DFT (PBEsol) run on Nb4AuC2S (space group P-6m2, hexagonal) finished: minimum optical phonon frequency ω_min at the Γ point (imaginary modes negative) = 82.05 1/cm, ab-plane electron-phonon resistivity at 300 K = 29.57 μΩ·cm, ρc (phonon-limited, 300 K) = 76.52 μΩ·cm, λep = 0.480, electronic mean free path ℓ at 300 K = 4.651 nm
DFT (PBEsol) run on SrYGa4 (space group I-4m2, tetragonal) finished: minimum optical phonon frequency ω_min at the Γ point (imaginary modes negative) = 55.34 1/cm
DFT (PBEsol) run on AuMg3Zn2 (space group Amm2, orthorhombic) finished: minimum optical phonon frequency ω_min at the Γ point (imaginary modes negative) = 75.25 1/cm
DFT (r2SCAN) run on TaNi6Tl (space group P4/mmm, tetragonal) finished: minimum optical phonon frequency ω_min at the Γ point (imaginary modes negative) = 90.10 1/cm
DFT (r2SCAN) run on AgCuCdSnSeS3 (space group P1), +3% biaxial strain in the (010) plane, other dimensions held finished: minimum optical phonon frequency ω_min at the Γ point (imaginary modes negative) = 45.57 1/cm
DFT (r2SCAN) run on CuAl2PSe2 (space group I-4m2) finished: minimum optical phonon frequency ω_min at the Γ point (imaginary modes negative) = 69.52 1/cm, lattice thermal conductivity at 300 K, averaged over x, y and z = 8.696 W/(m K), lattice contribution to the thermal conductivity normal to the c axis at 300 K = 10.57 W/(m K), average lattice thermal conductivity of the isotopically pure crystal at 300 K = 8.830 W/(m K)
r2SCAN+D3(BJ) run on Hf2Ti2SSe7 (space group P3m1, trigonal), +2% equibiaxial strain in (0001) finished: minimum optical phonon frequency ω_min at the Γ point (imaginary modes negative) = 16.34 1/cm
DFT (r2SCAN) run on VNbWC3 (space group I4mm, tetragonal) finished: minimum optical phonon frequency ω_min at the Γ point (imaginary modes negative) = 132.8 1/cm
PET-OMat-S (machine-learned potential) run on HfZr2Cu (space group P4/mmm), -0.8% biaxial strain in the (001) plane finished: minimum optical phonon frequency ω_min at the Γ point (imaginary modes negative) = 95.81 1/cm
DFT (r2SCAN) run on Cs4TlF5 (space group I4, tetragonal) finished: minimum optical phonon frequency ω_min at the Γ point (imaginary modes negative) = 31.45 1/cm, ⟨ε∞⟩ = 2.515, orientationally averaged refractive index in the long-wavelength limit = 1.586, linear birefringence (e-ray index minus o-ray index) = 0.002
PET-OMat-S (machine-learned potential) run on TaIrCo4 (space group F-43m, cubic) finished: minimum optical phonon frequency ω_min at the Γ point (imaginary modes negative) = 97.81 1/cm
DFT (PBEsol) run on AlBN2 (space group R3m, rhombohedral), under an applied pressure of 1.5 GPa finished: minimum optical phonon frequency ω_min at the Γ point (imaginary modes negative) = 301.8 1/cm, ⟨ε∞⟩ = 4.826, orientationally averaged refractive index in the long-wavelength limit = 2.197, linear birefringence (e-ray index minus o-ray index) = -0.011
r2SCAN+rVV10 run on Ge3S4Se2 (space group P3m1, trigonal) finished: minimum optical phonon frequency ω_min at the Γ point (imaginary modes negative) = 22.14 1/cm
DFT (r2SCAN) run on hexagonal MoP, [0001]–[11-20] shear strain: +3% finished: minimum optical phonon frequency ω_min at the Γ point (imaginary modes negative) = 376.5 1/cm, λep = 0.284, electronic mean free path ℓ at 300 K = 10.45 nm
MEAM (force field) run on VPt3 (space group Pm-3m, cubic), under uniaxial strain of -1% in the [111] direction finished: minimum optical phonon frequency ω_min at the Γ point (imaginary modes negative) = 126.1 1/cm
hybrid DFT (HSE06) run on AgMg2GaO4 (space group I-42m, tetragonal), [001]–[100] shear strain: +3.38% finished: minimum optical phonon frequency ω_min at the Γ point (imaginary modes negative) = 90.86 1/cm
DFT (r2SCAN) run on Ga2AlP2As (space group I-4m2, tetragonal), under an applied pressure of 2 GPa finished: minimum optical phonon frequency ω_min at the Γ point (imaginary modes negative) = 90.42 1/cm, lattice thermal conductivity at 300 K, averaged over x, y and z = 35.34 W/(m K), lattice contribution to the thermal conductivity normal to the c axis at 300 K = 39.25 W/(m K), average lattice thermal conductivity of the isotopically pure crystal at 300 K = 35.98 W/(m K)
DFT (PBEsol) run on Pd4Ag3 (space group I4/mmm, tetragonal) finished: minimum optical phonon frequency ω_min at the Γ point (imaginary modes negative) = 54.31 1/cm
MACE-MPA-0 (machine-learned potential) run on PdPt3 (space group I4/mmm, tetragonal) finished: minimum optical phonon frequency ω_min at the Γ point (imaginary modes negative) = 91.69 1/cm
DFT (r2SCAN) run on Ta2NiIrPt2Zn2 (space group C222), +1.6% biaxial strain in the (001) plane finished: minimum optical phonon frequency ω_min at the Γ point (imaginary modes negative) = 62.52 1/cm
HSE06+D3 run on AsSeBr (space group P2_1/m, monoclinic) finished: minimum optical phonon frequency ω_min at the Γ point (imaginary modes negative) = -26.46 1/cm
PET-OMat-S (machine-learned potential) run on Ru2CuAl (space group I4/mmm), on the lattice of Pt2CuAl finished: minimum optical phonon frequency ω_min at the Γ point (imaginary modes negative) = 94.22 1/cm
MACE-MPA-0 (machine-learned potential) run on CoPSe (space group Pmn2_1, orthorhombic) finished: minimum optical phonon frequency ω_min at the Γ point (imaginary modes negative) = 135.4 1/cm
hybrid DFT (HSE06) run on Nb2Mo3 (space group R-3m, rhombohedral) finished: minimum optical phonon frequency ω_min at the Γ point (imaginary modes negative) = 205.6 1/cm
HSE03 run on ScAgZn2 (space group Fm-3m) finished: minimum optical phonon frequency ω_min at the Γ point (imaginary modes negative) = 123.4 1/cm
r2SCAN+D3(BJ) run on Hf2TiSSe5 (space group P3m1, trigonal) finished: minimum optical phonon frequency ω_min at the Γ point (imaginary modes negative) = 18.82 1/cm
DFT (r2SCAN) run on CuGeSbTe (space group R3m, rhombohedral), [0001]–[11-20] shear strain: +1.2% finished: minimum optical phonon frequency ω_min at the Γ point (imaginary modes negative) = 42.63 1/cm
DFT (r2SCAN) run on zinc-blende AlAs (space group F-43m), +1% biaxial strain in the (111) plane finished: minimum optical phonon frequency ω_min at the Γ point (imaginary modes negative) = 349.8 1/cm, ⟨ε∞⟩ = 8.280, orientationally averaged refractive index in the long-wavelength limit = 2.877, linear birefringence (e-ray index minus o-ray index) = -0.021; vs expt.: unstrained AlAs (F-43m): electronic permittivity 8.16, refractive index 2.95 (at 850 nm)
vdW-DF3-opt2 run on SrV2O6 (space group C2/m, monoclinic) (remark: doubtful: it relaxed to a cell whose proportions differ from the given one's by over 8%) finished: minimum optical phonon frequency ω_min at the Γ point (imaginary modes negative) = 82.41 1/cm
PET-OMat-S+D3(BJ) (machine-learned potential) run on Hg3ZnS2Te2 (space group Pmm2, orthorhombic), biaxially strained by +2.4% in the (001) plane, cell otherwise fixed finished: minimum optical phonon frequency ω_min at the Γ point (imaginary modes negative) = 10.40 1/cm
HSE03 run on Tl2BaPtO4 (space group I-4m2) finished: minimum optical phonon frequency ω_min at the Γ point (imaginary modes negative) = -114.7 1/cm
HSEsol run on Cd4SSeTe2 (space group Cm, monoclinic) finished: minimum optical phonon frequency ω_min at the Γ point (imaginary modes negative) = 32.55 1/cm